{"formula": "γ-TiCu", "sg": "P4/nmm", "xc": "r2SCAN+D3(BJ)", "volume per atom [Å³ per atom]": 13.8, "lab value": "volume 14.22 Å³/atom (diffraction)"}
{"formula": "K2TeO3", "sg": "Cc", "xc": "DFT-r2SCAN", "εs": 6.3}